Calculated properties

formula & symmetry & system & theory & remark & result & measured \\
\hline
LaZnC & #12 & compare: mixture & DFT (LDA) & - & computed E_g (LDA) 0.00 eV & - \\
Zn₄B₆O₁₃ & #217 & - & DFT-r2SCAN & - & ΔE_f -2.31 eV per atom & - \\
Mg₂TaN₃ & #12 & - & DFT-r2SCAN & - & ρ 7.23 g/cm³; energy relative to competing phases -205 meV/atom; energy of cohesion 5.61 eV per atom & - \\
(100) orthorhombic SrRuO₃ surface & - & slab: large & DFT-r2SCAN & - & hydrogen adsorption energy calculated with the r²SCAN functional -0.967 eV & - \\
GdRu₂B₂ & #70 & - & DFT-r2SCAN & the magnetic order is undecided & maximum local magnetic moment 7.01 μ_B; magnetization 1.14 T; magnitude of the spin polarization at the Fermi level 10 %; magnetic energy difference ΔE = E_other − E_FM (lowest-energy other order) 0.0 meV per magnetic atom & - \\
LiFe47Ge16 & I4/mmm & - & DFT-r2SCAN & - & ΔE_f -0.07 eV per atom & - \\
rocksalt TaC & - & - & DFT-r2SCAN & - & B_0 341 GPa & bulk modulus = 344 GPa (room-temperature experiment of Brown et al. 1966) \\
CaV₂O₆ & #60 & - & the study of doping limits (r2SCAN, against HSE06's band edges) & - & n-type doping limit below the CBM 0.55 eV; Fermi-level limit for hole doping, measured upward from the top of the valence band 1.70 eV & - \\
ScMo₂O₆ & #136 & - & DFT-HSE06 & the magnetic order is undecided & maximum local magnetic moment 0.84 μ_B; magnetization 0.34 T; magnetic energy difference ΔE = E_other − E_FM (lowest-energy other order) 3 meV per magnetic atom & - \\
Pd₃S₄ & #166 & - & vdW-DF-cx & - & mean atomic volume 16.9 Å3/atom & - \\
Zr6CN2 & P42/mnm & (103) surface & DFT-r2SCAN & - & E_vac − E_F 2.94 eV & - \\
PbZn₇In₁₆O₃₂ & #215 & - & r2SCANh & - & mean atomic volume 12.9 Å3/atom & - \\
(100) anti-Th3P4-type La₄Sb₃ surface & - & - & r2SCAN+rVV10 & - & specific surface energy 1.01 J/m2 & - \\
HfSn2O6 & Pnnm & - & DFT-HSE06 & - & computed bandgap 3.70 eV & - \\
Li₂Ba₄Cd₃P₆ & #63 & - & DFT-r2SCAN & - & ΔE_f -0.97 eV per atom & - \\
Ir2NbAl & I4/mmm & - & DFT-r2SCAN & - & net magnetization 0.00 μ_B/atom & - \\
A15 Nb₃Te & - & - & DFT (LDA) & - & mean atomic volume 17.5 Å3/atom & - \\
TiGeO₄ & #65 & ion: O, by: vacancy, directions: 1 & a learned potential (on structures that it relaxed and DFT didn't) & - & diffusion barrier of oxygen vacancies along the easiest route, computed with a machine-learning force field (MLFF) 1.50 eV & - \\
Nb₆AlSn & #200 & - & DFT-r2SCAN & the magnetic order is undecided & net magnetization 0.16 μ_B/atom & - \\
HfFe & #221 & - & DFT-r2SCAN & - & maximum local magnetic moment 0.92 μ_B; magnetization 0.00 T; magnitude of the spin polarization at the Fermi level 0.00 %; magnetic energy difference ΔE = E_other − E_FM (lowest-energy other order) -14 meV per magnetic atom & - \\
Sr3Mg2In9 & Immm & (123) surface & RPBE & on (123), next to In, Mg and Sr & DFT-RPBE H₂ dissociation barrier starting from the gas-phase molecule 0.842 eV; RPBE energy of the H₂ dissociation transition state relative to the gas-phase molecule and clean surface 0.84 eV; dissociative chemisorption energy of H₂ with fragments on neighbouring sites at the RPBE level 0.24 eV & - \\
(121) V₅AlC₂ surface & #71 & - & DFT-r2SCAN & - & E_vac − E_F 4.23 eV & - \\
Pb₂BiAsTe₂ & #15 & - & r2SCAN+rVV10 & - & B_0 51 GPa & - \\
Ag3PS4 & Pmn21 & - & DFT-r2SCAN & no self-trapped carrier was found & hole self-trapping energy 0.00 eV & - \\